formula  symmetry  system  method  remark  result  measured
orthorhombic Eu3CeO4  Amm2  at a pressure of 15 GPa  DFT-r2SCAN  -  density of states at the Fermi level 0.502 states/eV per atom; spin polarisation near the Fermi level 92.87 %; largest spin moment on one atom 6.432 μB  -
monoclinic InGa2BN4  Cm  -  DFT-PBEsol  -  shortest distance from B to its first shell of neighbours 1.569 Å; longest distance from B to its first shell of neighbours 1.804 Å  -
Ga6AlInP8  Pm  -  PBE+D3(BJ)  -  hole mass (harmonic mean over directions) 0.218 m_e  -
Ni4N  R-3m  -  SevenNet-0 (machine-learned potential)  -  volume 9.9 Å³/atom  -
CoPtNi6Si8  Pm  at 5 GPa  PET-OMat-S (machine-learned potential)  -  volume 12.2 Å³/atom  -
HfWN2  P-6m2  -  DFT-PBE  -  formation energy -0.79 eV/atom  -
monoclinic AgIn  C2/m  (001) biaxial strain, ε = +1.5%  DFT-r2SCAN  -  longest distance from In to its first shell of neighbours 3.148 Å; strain normal to the (001) plane -1.283 %  -
Ag5Cl3I2  Immm  +1% biaxial strain in the (001) plane  DFT-PBEsol  -  mean electron effective mass 0.20 m_e  -
monoclinic Sr2MgB2O6  C2/m  +1.5% (010) biaxial strain, out-of-plane dimension fixed  DFT-PBE  -  mean distance to the nearest neighbour 1.684 Å; shortest distance from O to its first shell of neighbours 1.387 Å; longest distance from O to its first shell of neighbours 1.401 Å  -
trigonal PtSiCSn  P3m1  at a pressure of 6 GPa  DFT (LDA)  -  density of states within about 0.2 eV of the Fermi level 0.334 states/eV per atom  -
tetragonal Sr2Fe2O5  P4/mmm  non-spin-polarized  DFT-PBE  -  volume 12.1 Å³/atom  Sr2Fe2O5 (Ima2): volume 13.57 Å³/atom (diffraction)
monoclinic Zn2Hg2S2TeSe  Pm  -  DFT-PBE  -  lattice constant a 6.907 Å; lattice constant b 4.223 Å; lattice constant c 7.321 Å; density 6.242 g/cm³; mean distance to the nearest neighbour 2.469 Å; β of the conventional cell 90.04 °  -
rhombohedral Cd3ZnS2Se2  R3m  (11-20) biaxial strain, ε = +3%  DFT-PBEsol  doubtful: the gap is so narrow that the bands may be inverted  hole mass (harmonic mean over directions) 0.146 m_e  -
tetragonal Co2NiIn  I4/mmm  -  revPBE  -  net magnetic moment 0.82 μB/atom  -
orthorhombic LiSi2N3  Cmc21  -  DFT (LDA)  -  formation energy -1.67 eV/atom  -
Ta3VS10  Pmm2  at 2 GPa  DFT-PBE  -  density of states within about 0.4 eV of the Fermi level 0.449 states/eV per atom  -
monoclinic LaLuO3  C2/m  -  r2SCAN+rVV10  doubtful: it includes the strain energy of another functional's geometry  formation energy -3.80 eV/atom  -
tetragonal ordered Mg0.2Zn0.8O  I-4  (001) biaxial strain, ε = -2%  MACE-MPA-0 (machine-learned potential)  -  volume 12.2 Å³/atom  -
Sc2In2AlN5  R3m  -  DFT-PBEsol  -  volume 11.2 Å³/atom  -
zinc-blende BeSe  F-43m  ε_[111] = -2.4%, uniaxial  DFT-PBEsol  without LO-TO splitting  highest zone-center phonon frequency 533 cm-1  BeSe (F-43m): highest zone-centre phonon 501 cm⁻¹ (film, Raman scattering)
trigonal Mg3O2Se  P-3m1  -  WC  -  bulk modulus 107 GPa  -
Ge4Si3C  Cm  -3.6% biaxial strain in the (001) plane  PET-MAD-S 1.6 (machine-learned potential)  -  volume 17.8 Å³/atom  -
hexagonal HfZrWC  P-6m2  -  DFT-PBEsol  -  formation energy -0.24 eV/atom  -
rock-salt MgS  Fm-3m  -  PBEsol0  -  calculated band gap 4.35 eV  -